Calculated properties

Q: What does PBEsol give for a (110)-cut slab of NiAl (ca. 8 Å thick, outermost aluminum exchanged for gallium)?
A: The mean NN distance is 2.435 angstrom, the geometric thickness (center to center of the outermost atoms) is 6.290 angstrom and the shortest interatomic distance between a substituted site and the remainder of the film is 2.487 angstrom.

Task: estimate the LDA result for the (010) surface of HfTiSi2 (P21/m) (7.4 Å film) (remark: doubtful: it includes the strain energy of another functional's geometry).
Answer: surface energy 2.2 J/m2

Q: What does PBEsol give for the (11-20) surface of TiTaC2 (R-3m) (7.7 Å film)?
A: The mean NN distance is 2.114 angstrom, the vertical distance between the film's topmost and bottommost nuclei is 6.179 angstrom and the shortest interatomic distance d_min is 2.038 angstrom.

Task: estimate the r2SCAN+D3(BJ) result for CsAlBr₄ (Pnma).
Answer: theoretical max. energy gap near EF 4.913 eV and theoretical gap between the highest occupied and lowest unoccupied levels 4.913 eV

Q: What does PBEsol give for a neutral vacancy on the P sublattice in Al₃GaP₄ (P4̄3m) (32-atom supercell, referenced to the pure elements) (remark: doubtful)?
A: The ΔEf is 4.0 eV.

Q: What does r2SCAN give for a Sb atom occupying a Ta lattice site in TaIrO₄ (Pmn2₁) (dopant: Sb, 12.5%)?
A: The cell length a is 3.161 angstrom, the lattice parameter b is 9.295 angstrom, the lattice parameter c is 4.693 angstrom, the mean dopant-site bond length (CN = 6) is 2.247 angstrom and the per-atom volume change ΔV/V0 is 1.487 %.

Q: What does MACE-MPA-0 (machine-learned potential) give for an Al atom occupying a Sn lattice site in ZrNiSn (I4̄m2) (-1% (001) epitaxial strain, dopant fraction 1/8)?
A: The substitutional energy is 0.7 eV.

Q: What does LDA give for a Sb atom occupying a Ge lattice site in ZnGeN₂ (R3m) (1-in-7 replacement) (remark: doubtful: the k-mesh, or the interpolation on it, may be too coarse)?
A: The net magnetic moment of the simulation cell (spin only) is 0.000 Bohr magnetons and the maximum local spin moment is 0.000 Bohr magnetons.

Task: estimate the rev-vdW-DF2 result for a two-dimensional crystal of Ge₂SSe (P2₁/m) (number of layers: 3).
Answer: valence band maximum below the vacuum level 4.9 eV
Experiment gives Ge2SSe (alloy, Pnma) an ionisation energy of 5.6 eV (XPS).

Task: estimate the PBEsol result for the (110) tetragonal WSi₂ surface (I4/mmm) (t_film = 13.6 Å).
Answer: work function φ 4.4 eV
Measurements on WSi2 (I4/mmm) find a work function of 4.7 eV (approximate mid-value of reported values).

Task: estimate the PBEsol result for TiAu₄ (I4/m).
Answer: formation energy per atom -0.3 eV atom⁻¹

Q: What does PBEsol give for a P atom occupying a Se lattice site in a sheet of HfSe₂ (in-plane strain εxx = εyy = -0.8%, 4.17% P)?
A: The theoretical max. energy gap near EF is 0.287 eV and the theoretical gap between the highest occupied and lowest unoccupied levels is 0.000 eV.

Q: What does LDA give for a neutral Ge vacancy (site 5 of 9) in SnGe9 (Cm) (30-atom cell)?
A: The electronic DOS in a window of about ±0.4 eV centered on the Fermi energy is 0.218 states/eV per atom.

Task: estimate the PBE result for zinc-blende TaC.
Answer: electronic DOS in a window of about ±0.4 eV centered on the Fermi energy 0.376 states/eV per atom

Task: estimate the PBEsol result for the (112̄0) Pb₅S₄Se surface (R3̄m) (t_film = 4.2 Å).
Answer: CBM depth below vacuum 3.1 eV

Task: estimate the PET-MAD-S 1.6+D3(BJ) (machine-learned potential) result for β-NaFeO2-type MgSiN₂.
Answer: V/N 10 A^3/atom